Calculated properties

Crystal & Symmetry & System & Theory & Remark & Valence band maximum below the vacuum level [eV] & measured \\
\hline
Ge2Sb4Se3Te5 & - & freestanding sheet & HSE06@PBE & doubtful & 5.88 & - \\
PbSnS2 (110) & Pmc21 & 8.9 Å film & DFT-PBE & - & 4.81 & - \\
NaBiO2 & C2/c & (001) surface, 9.6 Å film & LAK & - & 4.72 & - \\
Na2BrCl & P4/mmm & (110) surface, 8.7 Å film & PBE+D3 & - & 6.69 & - \\
silicon carbide (SiC) & C2/m & (100) facet, 19.9 Å film & hybrid DFT (HSE06) & - & 4.54 & SiC (phase not stated): ionisation energy 6.46 eV (p-type; sum of electron affinity and band gap) \\
SnGeSeTe & R3m & (11-20) surface, 6.3 Å film & DFT-PBEsol & - & 4.56 & - \\
zirconia (ZrO2) & Pca21 & (010) facet, 5.1 Å film & DFT (r2SCAN) & - & 7.52 & - \\
β-gallium oxide (100) & C2/m & 18.2 Å film & SCAN & - & 7.44 & - \\
brookite (titanium dioxide) & - & (010) facet, 4.6 Å film & DFT-PBE & - & 8.08 & TiO2 (phase not stated): ionisation energy 7.3 eV \\
ordered W0.5Mo0.5O2 & - & freestanding sheet & AM05 & - & 6.43 & - \\
W3Te2S4 & - & freestanding sheet & HSEsol & - & 5.47 & - \\
rhombohedral antimony selenide & - & freestanding sheet, 1 layer & r²SCAN+D4 & - & 5.57 & Sb2Se3 (orthorhombic, Pbnm setting, Pnma): ionisation energy 5.13 eV ((100) face, XPS valence band edge and secondary electron cut-off) \\
cuprite (cuprous oxide) & - & (111) facet, 9.8 Å film & RPBE & - & 4.58 & ionisation energy 5.78 eV ((111) face, 90 K, 6 eV laser photoemission) \\
Ge3C & R3m & (11-20) surface, 3.7 Å film & DFT-PBEsol & - & 4.63 & - \\
InGa2Al2As5 & I-4m2 & (100) surface, 8.1 Å film & DFT-PBEsol & - & 5.02 & - \\
BaSeS (010) & Cc & 4.9 Å film & PBE0@PBE & - & 6.32 & - \\
TaSi2C2Sn (11-20) & P3m1 & 6.2 Å film & DFT-PBE & - & 4.62 & - \\
LiNbO3-type zinc metagermanate (11-20) & R3c & 5.0 Å film & PBEsol+D3 & - & 6.45 & - \\
SnGe2O6 (001) & C2/c & 10.6 Å film & DFT-PBEsol & - & 7.23 & - \\
ZnSnO3 & C2/m & (001) surface, 11.8 Å film & DFT-PBEsol & - & 7.79 & - \\
tungsten disulfide (WS2) & - & freestanding sheet & PBE+SOC & - & 5.46 & - \\
hafnium oxide (HfO2) & Pca21 & (100) facet, 7.9 Å film & DFT-PBE & - & 7.06 & - \\
FeAsS & P21/c & (100) surface, 10.4 Å film & DFT-PBE & doubtful & 4.84 & - \\
GaAlO3 (10-11) & R-3 & 8.1 Å film & DFT-PBE & - & 7.22 & - \\
AuAlS3 (010) & Cc & 22.5 Å film & DFT-PBEsol & - & 6.03 & - \\
BPC2 (110) & P2221 & 5.7 Å film & vdW-DF-cx & - & 4.81 & - \\
ordered GeS0.5Se0.5 & Pmc21 & freestanding sheet, 2 layers & DFT (LDA) & doubtful & 4.62 & GeS0.5Se0.5 (alloy, Pnma): ionisation energy 5.6 eV (XPS) \\
ordered Hf0.5Ti0.5S2 (010) & Cmmm & 16.8 Å film & DFT (r2SCAN) & - & 6.45 & - \\
MgCdZn2S4 & P3m1 & (11-20) surface, 9.8 Å film & PBE+D3(BJ) & - & 6.03 & - \\
HfSn2SSe5 & Cm & freestanding sheet, 1 layer & PBE+D3(BJ) & - & 5.83 & - \\
Sc2O3 & R-3c & (0001) surface, 9.6 Å film & DFT-PBEsol & - & 8.06 & - \\
rutile SnO2 & P42/mnm & (100) surface, 12.1 Å film & DFT (LDA) & - & 8.51 & SnO2 (P42/mnm): ionisation energy 8.6 eV \\